Simulation summary

zinc indium tin arsenide (ZnIn2SnAs4) (I-42m) by r2SCAN+rVV10 -> formation energy -0.3 eV/atom
A-site-ordered spinel CuInCr4S8 by DFT (r2SCAN) -> free path beyond which half of the heat is carried at 300 K by the Boltzmann equation in r2SCAN 174.7 nm, share of the heat-carrying phonons' scattering that is by four-phonon collisions at 300 K by the Boltzmann equation in r2SCAN 8.0 %
lead tin sulfide (PbSnS3) (Pnma), (0 0 1) surface by r2SCAN+rVV10 -> ionization energy 5.7 eV
tantalum niobium boride (TaNbB) (Cmcm), (0 4 1) surface by r2SCAN+rVV10 -> surface energy 3.2 J/m2
CaSnO3 (Pnma) by DFT (r2SCAN) -> static dielectric constant 16; vs expt.: static permittivity = 14 (ceramic)
ilmenite NaBiO3 (R-3) by DFT (r2SCAN) -> formation energy -1.3 eV/atom
cesium platinum fluoride (Cs2PtF6) (P-3m1) by r2SCAN+rVV10 -> shear modulus 15 GPa, Young's modulus 38 GPa
chalcopyrite CuGaS2 (I-42d), temperature: 300 by Boltzmann equation in r2SCAN -> mean lattice thermal conductivity in r2SCAN at 300 K 11.02 W/(m K), lattice thermal conductivity in its worst direction at 300 K by the Boltzmann equation in r2SCAN 10.52 W/(m K), ratio of the best direction's lattice thermal conductivity to the worst's at 300 K by the Boltzmann equation in r2SCAN 1.14, mean width of the phonons, as a share of their frequency, at 300 K by the Boltzmann equation in r2SCAN 2.78 %, share of the lattice thermal conductivity that is tunnelling between modes at 300 K by the Boltzmann equation in r2SCAN 1.53 %; vs expt.: thermal conductivity = 9.3 W/(m K) (295 K)
Ti-Re-Al compound Ti5Re4Al (R-3m), spin-orbit: if heavy by the Boltzmann equation for a metal (r2SCAN, scaled by Ziman's formula, with PBEsol's spin-orbit correction) -> phonon-limited resistivity at 77 K by Ziman's formula in r2SCAN, with any correction for spin-orbit coupling 10.27 μΩ cm
WSeCl3 (C2/m), temperature: 300, mass of: Cl, mass: 127.0 by Boltzmann equation in r2SCAN+rVV10, with Cl's mass set to 127 (remark: relaxed again to an a axis 11% shorter than its try's) -> share of the lattice thermal conductivity that is tunnelling between modes at 300 K by the Boltzmann equation in r2SCAN, with one element's mass changed 3.91 %, share of the heat-carrying phonons' scattering that is by four-phonon collisions at 300 K by the Boltzmann equation in r2SCAN, with one element's mass changed 13.6 %, free path beyond which half of the heat is carried at 300 K by the Boltzmann equation in r2SCAN, with one element's mass changed 18.3 nm, lattice thermal conductivity along a at 300 K by the Boltzmann equation in r2SCAN, with one element's mass changed 0.70 W/(m K), lattice thermal conductivity along b at 300 K by the Boltzmann equation in r2SCAN, with one element's mass changed 5.06 W/(m K), lattice thermal conductivity along c at 300 K by the Boltzmann equation in r2SCAN, with one element's mass changed 0.67 W/(m K)
Ag2ZnSiTe4 (I-4) by Boltzmann equation in r2SCAN+rVV10 -> share of the lattice thermal conductivity that is tunnelling between modes at 300 K by the Boltzmann equation in r2SCAN 8.30 %, ratio of the best direction's lattice thermal conductivity to the worst's at 300 K by the Boltzmann equation in r2SCAN 1.14, lattice thermal conductivity in its worst direction at 300 K by the Boltzmann equation in r2SCAN 1.00 W/(m K), mean width of the phonons, as a share of their frequency, at 300 K by the Boltzmann equation in r2SCAN 3.78 %, mean lattice thermal conductivity at 300 K by the Boltzmann equation in r2SCAN 1.10 W/(m K)
Ba-In-Sn compound BaIn3Sn2 (C2/m) by r2SCAN+rVV10 -> density 6.54 g/cm³, energy above competing phases 24 meV/atom, cohesive energy 3.24 eV/atom, states at Fermi level 0.32 per eV per atom